With HSEsol, we obtain for orthorhombic PtNiGeSi [No. 25] (P = 7.5 GPa) (remark: without LO-TO splitting) a maximum zone-center phonon frequency (no LO-TO splitting) of 432 1/cm.
Calculations on monoclinic Mg₂La₂Ag₃AuGa₂ [No. 5] with r2SCAN meta-GGA yield a lowest Γ-point phonon frequency excluding acoustic modes (imaginary reported as negative) of 37.63 1/cm.
With DFT (PBEsol), we obtain for L21 TaFe₂Al (P = 8 GPa) an atomic volume of 12.1 A^3/atom.
Calculations on tetragonal Zr₂Al [No. 140] (uniaxial strain ε = +1.5% along [100]) with EAM (force field) (remark: without LO-TO splitting) yield a maximum zone-center phonon frequency (no LO-TO splitting) of 360 1/cm.
Calculations on 3R-MoS₂ (uniaxial strain ε = +1% along [0001]) with r2SCAN+rVV10 yield an atomic volume of 18.2 A^3/atom. As measured, unstrained MoS2 (R3m) has a volume of 17.68 Å³/atom (diffraction).
Calculations on stannite Cu₂ZnGeSe₄ [No. 121] ((001) in-plane biaxial strain of +1%) with DFT (PBEsol) (remark: without LO-TO splitting) yield a maximum zone-center phonon frequency (no LO-TO splitting) of 256 1/cm.
Calculations on orthorhombic Cd₃Zn₂Al [No. 65] with PET-OMAD-S (machine-learned potential) yield a lowest Γ-point phonon frequency excluding acoustic modes (imaginary reported as negative) of -28.24 1/cm.
Calculations on orthorhombic In₅Sb₃Se₃ [No. 25] with PET-MAD-S 1.6 (machine-learned potential) yield an atomic volume of 34.1 A^3/atom.
With MS2, we obtain for tetragonal GaAl₂N₃ [No. 119] ((001) in-plane biaxial strain of -1%) a calculated band gap of 3.46 eV. As measured, GaAl2N3 (alloy, P63mc) has a band gap of 4.87 eV (film, optical transmittance and reflectance).
Calculations on orthorhombic Sn₂Mg₂S₃Se [No. 25] with PET-MAD-S 1.6 (machine-learned potential) yield an atomic volume of 28.7 A^3/atom.
Calculations on trigonal Cu₂Al₃ [No. 164] with PET-OMAD-S (machine-learned potential) (remark: without LO-TO splitting) yield a maximum zone-center phonon frequency (no LO-TO splitting) of 343 1/cm.
With DFT-LDA, we obtain for Mo4GaGeC2 [P-6m2] (remark: doubtful: it includes the strain energy of another functional's geometry) an E_f of -0.17 eV/atom.
With DFT (PBEsol), we obtain for fct CoPt (uniaxial strain ε = -1% along [001]) a calculated band gap of 0.00 eV. Experimentally, unstrained CoPt (phase not stated) has a band gap of 0 eV (metallic, no gap).
Calculations on Cs4K2Rb2SeS3 [Fmm2] with r2SCAN+rVV10+SOC (remark: doubtful: it includes the strain energy of another functional's geometry) yield an E_f of -1.26 eV/atom.
Calculations on VNi5 [P4/mmm] with r2SCAN meta-GGA yield a ρ of 8.772 g/cm^3, an average nearest-neighbor distance of 2.462 Å, a lattice parameter a of 2.478 Å, a unit cell dimension c of 10.62 Å and a mean Ni-site bond distance (CN = 12) of 2.479 Å.
Calculations on tetragonal MgYZn₂Hg [No. 119] with DFT (PBEsol) yield a lowest Γ-point phonon frequency excluding acoustic modes (imaginary reported as negative) of 82.59 1/cm.
With r2SCAN meta-GGA, we obtain for Sr2CaAg [P4mm] a N(E) within ~0.2 eV of EF of 0.928 states/eV per atom, a Drude plasma energy ħω_p averaged over directions of 3.418 eV, a basal-plane Drude plasma energy ħω_p of 3.243 eV, a Drude plasma energy ħω_p along the c axis of 3.746 eV, a ρ0λ averaged over transport directions of 23.76 10⁻¹⁶ Ω m² and a ρλ figure of merit for basal-plane transport of 25.09 10⁻¹⁶ Ω m².
With SevenNet-l3i5 (machine-learned potential), we obtain for cubic Lu₄C₃ [No. 220] a compression modulus of 114 GPa.
Calculations on NiCo2Ga3 [P4/mmm] with r2SCAN meta-GGA yield a N(E) within ~0.2 eV of EF of 0.453 states/eV per atom, a Voigt–Reuss–Hill shear modulus of 71.67 GPa, an aggregate Young's modulus Y (VRH) of 191.2 GPa, an elastic stiffness constant C11 of 282.7 GPa, an elastic stiffness constant C12 of 126.2 GPa and an elastic stiffness constant C13 of 176.1 GPa.
Calculations on orthorhombic NbTa₃ [No. 71] (P = 8 GPa) with PET-OMAD-S (machine-learned potential) (remark: without LO-TO splitting) yield a maximum zone-center phonon frequency (no LO-TO splitting) of 196 1/cm.
Calculations on tetragonal DyRu₂P₂ [No. 139] with SevenNet-0 (machine-learned potential) (remark: without LO-TO splitting) yield a maximum zone-center phonon frequency (no LO-TO splitting) of 327 1/cm.
Calculations on trigonal In₂ZrF₆ [No. 164] with rVV10 yield a calculated direct gap Eg,dir of 3.743 eV.
With vdW-DF3-opt1, we obtain for tetragonal ZnAlBO₄ [No. 82] ((001) in-plane biaxial strain of -0.8%) a strain energy of 0.832 meV/atom and a mean in-plane stress σ∥ (positive = tensile) of -1.426 GPa.
With sX-LDA, we obtain for YSeI [Pmmn] (-2% biaxial strain in the (001) plane) an atomic volume of 33.6 A^3/atom.